First-principles data

r²SCAN run on BaLaZn2Si2 [P-3m1, no. 164] (remark: without LO-TO splitting) finished: highest zone-center phonon = 300 cm-1
PET-OMat-S (machine-learned potential) run on In2Ga2AlAs5 [I-4m2, no. 119], under biaxial strain of -0.8% in the (001) plane (remark: without LO-TO splitting) finished: highest zone-center phonon = 352 cm-1
GGA-PBEsol run on ordered Cd0.25Zn0.75Se [P3m1, no. 156] (remark: without LO-TO splitting) finished: highest zone-center phonon = 234 cm-1
PBEsol+D3(BJ) run on SrAl2S4 [I422, no. 97], under biaxial strain of +1.6% in the (110) plane (remark: without LO-TO splitting) finished: highest zone-center phonon = 509 cm-1
EAM (force field) run on MoAu4 [R-3m, no. 166] (remark: without LO-TO splitting) finished: highest zone-center phonon = 156 cm-1
r²SCAN run on Ti5VNiPd [Pmm2, no. 25], under biaxial strain of +4.5% in the (100) plane (remark: without LO-TO splitting) finished: highest zone-center phonon = 322 cm-1
HSE06 run on HfAl5 [Cmmm, no. 65], uniaxial [001] strain of -1% (remark: without LO-TO splitting) finished: highest zone-center phonon = 330 cm-1
r²SCAN run on WSi [P4/nmm, no. 129], uniaxial [100] strain of +1% (remark: without LO-TO splitting) finished: highest zone-center phonon = 388 cm-1
r²SCAN run on scheelite-type BaWO4, (001) plane strained biaxially by +3%, remaining dimensions unchanged (remark: without LO-TO splitting) finished: highest zone-center phonon = 924 cm-1 [measured: unstrained BaWO4 (scheelite, I41/a): highest zone-centre phonon = 926 cm⁻¹ (single crystal, 300 K, Raman scattering)]
PET-MAD-S 1.6+D3(BJ) (machine-learned potential) run on 1T-HfSe2 (remark: without LO-TO splitting) finished: highest zone-center phonon = 229 cm-1
GGA-PBEsol run on RbAuO2 [C2/m] (remark: without LO-TO splitting) finished: highest zone-center phonon = 582 cm-1
r²SCAN run on FePt2Ni [P4/mmm, no. 123], under biaxial strain of -0.5% in the (001) plane (remark: without LO-TO splitting) finished: highest zone-center phonon = 231 cm-1
GGA-PBEsol run on Hf3SiO8 [P-43m, no. 215] (remark: without LO-TO splitting) finished: highest zone-center phonon = 814 cm-1
PET-MAD-S 1.6 (machine-learned potential) run on RaMg2S2O [Immm] (remark: without LO-TO splitting) finished: highest zone-center phonon = 695 cm-1
r²SCAN run on Sr2Cr3As2O2 [I-4m2, no. 119], pressure: 8 GPa (remark: without LO-TO splitting) finished: highest zone-center phonon = 508 cm-1
SevenNet-0+D3(BJ) (machine-learned potential) run on α-KrF2 [I4/mmm], at 2 GPa (remark: without LO-TO splitting) finished: highest zone-center phonon = 487 cm-1
PET-MAD-S 1.6 (machine-learned potential) run on Li3YAs2 [P-3m1] (remark: without LO-TO splitting) finished: highest zone-center phonon = 434 cm-1
HSE06 run on Ti2PtPdGa2 [P-6m2, no. 187], pressure: 12 GPa (remark: without LO-TO splitting) finished: highest zone-center phonon = 333 cm-1
r2SCAN+D4 run on SrO3 [Aea2, no. 41], strained +1.5% in shear between [100] and [010] (remark: without LO-TO splitting) finished: highest zone-center phonon = 920 cm-1
EAM (force field) run on L10 NiFe [P4/mmm], +3% uniaxial strain along [100] (remark: without LO-TO splitting) finished: highest zone-center phonon = 523 cm-1
GGA-PBEsol run on HfTa2TiN2 [Pm] (remark: without LO-TO splitting) finished: highest zone-center phonon = 616 cm-1
GGA-PBEsol run on AgGaSeTe [I2_12_12_1, no. 24] (remark: without LO-TO splitting) finished: highest zone-center phonon = 222 cm-1
rVV10 run on Sn3S4Se2 [C2/m, no. 12], uniaxial [010] strain of -1.5% (remark: without LO-TO splitting) finished: highest zone-center phonon = 298 cm-1
r²SCAN run on MnP-type NiSi, uniaxial [100] strain of +2% (remark: without LO-TO splitting) finished: highest zone-center phonon = 415 cm-1 [measured: NiSi (Pnma): highest zone-centre phonon = 398 cm⁻¹ (film, Raman scattering at room temperature)]
rVV10 run on Cu2SnGeO6 [Pmm2, no. 25] (remark: not the ground state; without LO-TO splitting) finished: highest zone-center phonon = 702 cm-1
r2SCAN+D3(BJ) run on SnSTe [R-3m], on the lattice of TiSTe (remark: without LO-TO splitting) finished: highest zone-center phonon = 351 cm-1
r²SCAN run on PtIn2 [Fm-3m, no. 225], uniaxial [110] strain of +1.5% (remark: without LO-TO splitting) finished: highest zone-center phonon = 138 cm-1
PET-MAD-S 1.6 (machine-learned potential) run on SrGa4 [I4/mmm, no. 139] (remark: without LO-TO splitting) finished: highest zone-center phonon = 221 cm-1
SevenNet-0 (machine-learned potential) run on ZrRh2 [P6_3/mmc, no. 194] (remark: without LO-TO splitting) finished: highest zone-center phonon = 161 cm-1
HSE06 run on TiCo3Zn2 [P4/mmm, no. 123] (remark: without LO-TO splitting) finished: highest zone-center phonon = 320 cm-1
GGA-PBEsol run on NaSr2AcTe2Se2 [P2/m, no. 10] (remark: without LO-TO splitting) finished: highest zone-center phonon = 176 cm-1
r²SCAN run on TaAs [I41md], +1% uniaxial strain along [001] (remark: without LO-TO splitting) finished: highest zone-center phonon = 255 cm-1 [measured: TaAs (I41md): highest zone-centre phonon = 261 cm⁻¹ (at room temperature, by polarised Raman scattering, on a single crystal)]